DFT results

1. CsBeBrCl₂ (space group Cc): DFT (r2SCAN) volume 31.4 Å³/atom
2. SrCuBi (space group P6̄m2): DFT (r2SCAN) formation energy from the elements -0.60 eV atom⁻¹
3. SrNiF₆ (space group R3̄m): hybrid DFT (HSE06) computed min. direct gap 3.746 eV
4. TiO₂-B: TM volume 12.1 Å³/atom [lab value: TiO2 (P42/mnm): volume = 10.41 Å³/atom (diffraction)]
5. Bi₄Sb₂Se₃ (space group P3̄m1): rVV10 volume 31.5 Å³/atom
6. MgSi₂ (space group R3̄m), on the lattice of MgGe2: DFT-PBEsol density of states N(E) averaged over approximately EF ± 0.2 eV 0.296 states/eV per atom, avg. Fermi velocity vF 7.227 10⁵ m/s, isotropically averaged Drude plasma energy 4.763 eV, bare in-plane plasma frequency ωp,ab 4.060 eV, free-carrier plasma energy in the c direction 5.924 eV, direction-averaged ρλ 17.45 10⁻¹⁶ Ω m²
7. SrCa₂Au₃ (space group P4/mmm): DFT-PBEsol (remark: without LO-TO splitting) highest optical phonon frequency at Γ 200 cm^-1
8. CsLiI₂ (space group P4/nmm), -1.5% uniaxial strain along [001]: PET-OMat-S (machine-learned potential) E_strain 0.594 meV/atom, σ_uniaxial (tensile > 0) -0.306 GPa
9. BaCd₂AgZn (space group I4mm): DFT-PBEsol density of states N(E) averaged over approximately EF ± 0.2 eV 0.637 states/eV per atom
10. Mo₂Cr₃Fe (space group R3̄m): hybrid DFT (HSE06) (remark: without LO-TO splitting) highest optical phonon frequency at Γ 358 cm^-1
11. Ca₃ZnO (space group Pm3̄m): SCAN volume 22.1 Å³/atom
12. HgIn4As4S (space group R3m): r2SCAN+D3(BJ) formation energy from the elements -0.36 eV atom⁻¹
13. Cu₂ZnSnS₃Se (space group P1): DFT (r2SCAN) wavenumber of the lowest-lying optical phonon at the Brillouin zone centre (negative if imaginary) 70.42 cm^-1
14. HfO2 (space group P42/nmc): sX-LDA computed E_gap 5.95 eV [lab value: HfO2 (amorphous): band gap = 5.7 eV (electron energy loss spectroscopy)]
15. GaBAs₂ (space group P3m1), +2.4% biaxial strain in the (0001) plane, other dimensions held: hybrid DFT (HSE06) computed min. direct gap 0.667 eV
16. CsKPbF₆ (space group P312): DFT-PBEsol (remark: doubtful: two programs disagree under PBEsol) hole effective mass (harmonic mean over directions) 5.583 m_e